Formula & Space group & Case & Method & Result & experimental value \\
\hline
Y5TaWO12 & P-1 & - & r2SCAN & formation energy -3.5 eV/atom & - \\
AgCuIn$_{2}$Se$_{4}$ & No. 82 & - & HSE06 & calculated least direct gap 0.80 eV; calculated band gap with spin-orbit coupling 0.72 eV & AgCuIn2Se4 (alloy, I-42d): band gap 1.14 eV (film, optical absorption), band gap 1.09 eV (film, 300 K, optical transmission) \\
orthorhombic silicon(IV) sulfide & - & - & HSE06+D3 & magnetic moment 0.0 μB/atom & - \\
Ba$_{3}$Pt$_{2}$ & No. 148 & (0001) surface plane & r2SCAN+rVV10 & surface energy 0.6 J/m2 & - \\
CsWS$_{3}$ & No. 71 & - & r2SCAN+rVV10 & shear modulus 6 GPa; Young's modulus 16 GPa & - \\
V$_{48}$Ga$_{15}$BC$_{16}$ & No. 42 & - & r2SCAN & magnetic moment 0.0 μB/atom & - \\
MgAl2S4 & P-3m1 & - & HSE06 & calculated band gap 3.0 eV & MgAl2S4 (Pnma): band gap 4.33 eV (single crystal, 13 K, optical absorption) \\
Sn(SeO$_{4}$)$_{2}$ (stannic selenate) & No. 147 & - & r2SCAN+rVV10 & formation energy -0.9 eV/atom & - \\
B2 LaTl & - & (111) surface plane & r2SCAN+rVV10 & work function 3.4 eV & - \\
La$_{2}$Ir & No. 139 & spin polarization neglected & r2SCAN+rVV10 & volume 30 Å³/atom & - \\
Mg13Al2O16 & R-3m & (10-17) surface & r2SCAN & surface energy 1.8 J/m2 & - \\
KNa$_{3}$Pd$_{4}$P$_{8}$ & No. 2 & - & r2SCAN & formation energy -0.5 eV/atom & - \\
Y$_{3}$Hf$_{2}$N$_{5}$ & No. 166 & - & r2SCAN & magnetic moment 0.0 μB/atom & - \\
In2SeS2 & P-3m1 & - & r2SCAN & volume 26 Å³/atom & - \\
Ba$_{2}$Sn$_{3}$O$_{8}$ & No. 12 & neutral vacant O site (VO) & r2SCAN & change of the net moment by a vacancy 0.00 μB & - \\
Cu$_{2}$WO$_{4}$ & No. 60 & - & r2SCAN & bulk modulus 70 GPa & - \\